At the HSE level, a neutral In vacancy in In2STe2 (Cm) (35-atom cell) (remark: doubtful: the cell, or its vacuum, may be too small for this result) shows a theoretical largest spacing between adjacent energy levels near the Fermi level of 1.174 eV and a theoretical electronic gap between occupied and empty levels of 0.481 eV.
At the DD-r²SCANH level, the S_{Br} defect in TaCl3Br (Immm) (1 in 8) shows a theoretical largest spacing between adjacent energy levels near the Fermi level of 2.528 eV, a theoretical electronic gap between occupied and empty levels of 2.528 eV, a net magnetic moment of the simulation cell (spin only) of 1 μB and a highest spin moment of any atom of 0.365 μB.
According to DD-r²SCANH, the Cr_{Sn} defect in 4H-SnS2 (1 in 8) has a theoretical largest spacing between adjacent energy levels near the Fermi level of 1.064 eV and a highest spin moment of any atom of 3.105 μB. Experiment gives undoped SnS2 (4-layer polytype, P63mc) a band gap of 2.22 eV (optical absorption).
According to HSE, S substituting for O in BaLu2O4 (I41/amd) (1 in 16) has a theoretical largest spacing between adjacent energy levels near the Fermi level of 4.333 eV and a theoretical electronic gap between occupied and empty levels of 4.333 eV.
At the HSE12 level, S substituting for O (2-fold site) in CaIn2As2O7 (R32) (14.3% S) shows a theoretical largest spacing between adjacent energy levels near the Fermi level of 3.437 eV and a theoretical electronic gap between occupied and empty levels of 3.437 eV.
At the r²SCAN level, a neutral Br vacancy in H4MnO2Br2 (C2/m) (36-atom cell) (remark: not the ground state) shows a theoretical largest spacing between adjacent energy levels near the Fermi level of 2.521 eV and a theoretical electronic gap between occupied and empty levels of 0.000 eV.
At the r²SCAN level, the Fe_{Mg} defect in akimotoite (MgSiO3) (R-3) (1 in 8) shows a theoretical largest spacing between adjacent energy levels near the Fermi level of 2.223 eV and a theoretical electronic gap between occupied and empty levels of 0.000 eV. In experiments on undoped MgSiO3 (enstatite, Pbca), the band gap is 8.8 eV (300 K, normal-incidence specular reflectance).
According to GGA-PBEsol, the I_{V}^× defect in a sheet of VMgI4 (36-atom cell) (remark: doubtful: the moment doesn't fit the electron count, so bands are partly filled on this k-mesh) has a theoretical largest spacing between adjacent energy levels near the Fermi level of 0.686 eV and a theoretical electronic gap between occupied and empty levels of 0.000 eV.
According to HSE, Al substituting for Sn in SnSi2As4 (P-42m) (1 in 4) has a theoretical largest spacing between adjacent energy levels near the Fermi level of 0.397 eV and a theoretical electronic gap between occupied and empty levels of 0.000 eV.
At the r²SCAN level, Se substituting for O (site 2 of 3) in Ba2In2O5 (Ima2) (1 in 20) shows a theoretical largest spacing between adjacent energy levels near the Fermi level of 1.218 eV and a theoretical electronic gap between occupied and empty levels of 1.218 eV. As measured, Ba2In2O5 (Ima2) has an optical gap of 2.94 eV (at an unstated temperature, by diffuse reflectance spectroscopy, on a polycrystal).
At the HSE level, the v_{N}^× defect (site 6 of 8) in InSc6YN8 (R3m) (48-atom cell) shows a theoretical largest spacing between adjacent energy levels near the Fermi level of 0.785 eV and a theoretical electronic gap between occupied and empty levels of 0.000 eV.
At the DSH level, the Mn_{Ag} defect (site 1 of 3) in NbTaAg6Te8 (P-4m2) (1 in 12) (remark: doubtful) shows a theoretical largest spacing between adjacent energy levels near the Fermi level of 0.765 eV and a theoretical electronic gap between occupied and empty levels of 0.765 eV.